DFT results

At the B3LYP level, rhodochrosite (MnCO3) (R-3c) shows a computed max. energy gap near E_F of 5.285 eV, a computed E_gap (HOMO-LUMO) of 5.285 eV and a largest local magnetic moment (spin contribution) of 4.279 μ_B. Measurements on it find an ordered moment of 5 μB (calcite, for Mn).
At the PBE0@PBE level, the (010) surface of demicheleite-(I) (BiSI) (Pnma) (8.4 Å film) shows a computed bandgap energy of 3.7 eV. Experiment gives bulk BiSI (Pnma) a band gap of 1.63 eV (band-edge photoluminescence peak at room temperature).
At the PBE+D3(BJ) level, a two-dimensional (2D) nanosheet of rhombohedral ZrCl (R-3m) (2-layer slab) shows an average nearest-neighbor distance ⟨d_NN⟩ of 2.628 Å, a distance between the outermost atomic planes of 14.74 Å and an average interlayer spacing of 8.873 Å.
According to LDA, a sheet of CuTe2Cl (P21/c) (2 layers) has an ionization potential of 5.3 eV.